Computed values

According to HSE06 hybrid DFT, Al₆MoO₁₂ in R-3, no. 148 has a calculated E_gap of 3.72 eV. According to HSE06 hybrid DFT, Al₆C₃N₂ in R-3m, no. 166 (+1% uniaxial strain along [1-100], other dimensions held) has a calculated E_gap of 0.32 eV. At the DFT-LDA level, CsHg in Pm-3m, no. 221 shows a mean density of states in a window of roughly ±0.2 eV centred on EF of 1.200 states/eV per atom and a ⟨vF⟩ of 4.615 10⁵ m/s. According to r2SCAN meta-GGA, BaAu₂SiS₃Se in P1, no. 1 (P1 order with 50% unlike pairs) has a calculated E_gap of 1.32 eV. According to r2SCAN meta-GGA, CuAg₂N in C2/m, no. 12 has a volume per atom of 13.7 Å3/atom. At the WC level, V₂MnRu₃ in P4/mmm, no. 123 (remark: not the ground state) shows a volume per atom of 13.3 Å3/atom. At the HSE06 hybrid DFT level, W₂CoRh in P1, no. 1 shows a calculated E_gap of 0.00 eV. According to DFT-LDA, VCd₁₂ in Im-3, no. 204 has a mean density of states in a window of roughly ±0.4 eV centred on EF of 0.507 states/eV per atom, a spin polarization near the Fermi level of 12.97 % and a maximum spin magnetic moment on a single atom of 1.988 μB. According to MACE-MPA-0 (machine-learned potential), RhPt3Cu2Al3 in Pmm2 has a lowest optical-branch frequency at the BZ center (negative for an imaginary mode) of -147.4 cm⁻¹. At the r2SCAN meta-GGA level, Hf3TaSiGe in Ama2 shows a mass density of 12.50 g/cm3, an avg. NN distance rNN of 2.701 Å, an a-axis lattice constant of 9.042 Å, a b lattice parameter of 5.213 Å and a c lattice constant of 9.212 Å. According to PBEsol+SOC, PuB6 in P4/mmm has a total magnetic moment per atom of 0.00 Bohr magnetons per atom. According to DFT (PBEsol), Nb5Pb in Cmmm (-1% biaxial strain in the (010) plane) has a mean density of states in a window of roughly ±0.2 eV centred on EF of 0.819 states/eV per atom, an energy relative to the unstrained structure of 2.980 meV per atom and a mean in-plane stress σ∥ (positive = tensile) of -2.664 GPa. According to vdW-DF-cx, Sc₂Pt₁₁AuIn₂ in I4/mmm, no. 139 (remark: doubtful: it includes the strain energy of another functional's geometry) has a ΔEf of -0.70 eV atom⁻¹. At the r2SCAN meta-GGA level, BaSrRu2O6 in P63/mmc (at 4 GPa) shows a volumetric strain of -2.630 %. According to SevenNet-l3i5 (machine-learned potential), PbCa₃O₄ in Pm-3m, no. 221 has a polycrystalline longitudinal sound velocity of 5.537 km s⁻¹, a transverse acoustic velocity vT in polycrystalline form of 3.147 km s⁻¹ and a θD from the mean sound velocity of 421.0 K. According to r2SCAN meta-GGA, CrSi2 in Fddd (+2.25% shear strain between [010] and [100]) (remark: doubtful: the gap is so narrow that the bands may be crossed or inverted) has a calculated E_gap of 0.13 eV. In experiments on unstrained CrSi2 (hexagonal C40, P6222), the band gap is 0.4 eV (quoted from earlier experiments). At the EAM (force field) level, γ-TiCu in P4/nmm, no. 129 (+0.75% shear strain between [110] and [001]) shows an energy relative to the unstrained structure of 0.164 meV per atom and a stress in shear of 0.546 GPa. At the WC level, BaGa2HfO6 in R-3 shows a volume per atom of 15.1 Å3/atom. According to DFT (PBEsol), AgSc₄AlSe₈ in P-42m, no. 111 (+2.4% uniaxial strain along [100]) has an energy relative to the unstrained structure of 0.694 meV per atom and an applied uniaxial stress (σ > 0 for tension) of 0.369 GPa. According to DFT (PBEsol), Ca6HfS8 in Fm-3m (-3% uniaxial strain along [111]) has a me* of 0.51 m0. According to DFT (PBEsol), InAl₅As₄P₂ in P3m1, no. 156 has a lowest optical-branch frequency at the BZ center (negative for an imaginary mode) of 38.98 cm⁻¹. According to r2SCAN meta-GGA, Ba2WInO6 in Fm-3m has a mean density of states in a window of roughly ±0.2 eV centred on EF of 0.794 states/eV per atom, an isotropic shear modulus μ (Hill approximation) of 74.19 GPa, a Young's modulus E in the Hill approximation of 193.1 GPa, an elastic constant C11 of 262.5 GPa, an elastic constant C12 of 112.0 GPa and an elastic constant C44 of 73.50 GPa. According to HSE06 hybrid DFT, Hg5Zn2Se3Te4 in R3m (on the lattice of Cd5Zn2Se3Te4) has a calculated E_gap of 0.00 eV. According to BLYP, LiHf₂Cl₆ in P-31m, no. 162 (at 2 GPa) has a mean density of states in a window of roughly ±0.2 eV centred on EF of 0.867 states/eV per atom.